With PET-MAD-S 1.6 (machine-learned potential), we obtain for Cd2MgSe2Te [P3m1] a lattice thermal conductivity (κ_xx + κ_yy + κ_zz)/3 at 300 K of 6.233 W/(m K), a phonon thermal conductivity perpendicular to the c-axis at 300 K of 6.719 W/(m K), a κ_L,c(300 K) of 5.261 W/(m K) and a mean κ_lat of the monoisotopic crystal at T = 300 K of 6.396 W/(m K).

With PBEsol, we obtain for MgCdAs4 [F222] (1/1 superlattice) (remark: doubtful) an electron effective mass m* of 0.14 m₀.

Calculations on Sn3Pb2Si3 [Amm2] (external pressure of 1 GPa) with PBEsol yield an atomic volume of 29.5 Å³/atom.

Calculations on γ-N with rev-vdW-DF2 (remark: doubtful: two programs disagree under rev-vdW-DF2) yield an atomic volume of 21.4 Å³/atom.

With LDA, we obtain for TiNi3 [Fmmm] an atomic volume of 11.0 Å³/atom. In the lab, TiNi3 (P63/mmc) shows a volume of 11.67 Å³/atom (diffraction).

With r2SCAN, we obtain for W2Mo4Co3Ru [Amm2] (remark: doubtful: the cell and its end members may not have kept one structure) an energy of mixing ΔE_mix (reference states: WMo2Co2 and WMo2Ru2, both in space group I4mm) of -7.848 meV per atom.

Calculations on Cd2Zn4S3Se3 [P3m1] (under biaxial strain of -0.5% in the (10-10) plane) with HSE06 (remark: without LO-TO splitting) yield a highest optical phonon frequency at Γ of 326 cm^-1.

Calculations on YRhCoP2 [I-4m2] (with the lattice vectors of CaRhCoP2) with MS-PBEl yield an electronic DOS in a window of about ±0.2 eV centered on the Fermi energy of 0.333 states/eV per atom, a spin polarisation near the Fermi level of 13.28 % and a largest local spin magnetic moment μ_spin of 1.167 μB.

Calculations on Au2Na5Ag [P-4m2] with r2SCAN yield a transverse elastic wave velocity in the polycrystal of 1.233 km s⁻¹ and an elastic-constant Debye temperature T_D of 147.9 K.

With LDA, we obtain for Heusler Rh2CuSn [Fm-3m] an electronic DOS in a window of about ±0.2 eV centered on the Fermi energy of 0.401 states/eV per atom and an average electron speed at the Fermi level of 5.102 10⁵ m/s.

Calculations on K2NaTiOF5 [I4mm] with r2SCAN yield a ⟨ε_∞⟩ of 2.229, a static refractive index n(0) averaged over directions of 1.493 and a n_e − n_o of 0.051.

With PBEsol, we obtain for HgPb3S3Se [Pmmm] an electronic DOS in a window of about ±0.2 eV centered on the Fermi energy of 0.096 states/eV per atom, a G_VRH of 22.30 GPa, a VRH-averaged elastic modulus E of 59.60 GPa, a Poisson's ratio from the Hill-averaged bulk and shear moduli of 0.336, a longitudinal sound velocity v_l (polycrystalline) of 3.304 km s⁻¹ and a transverse elastic wave velocity in the polycrystal of 1.641 km s⁻¹.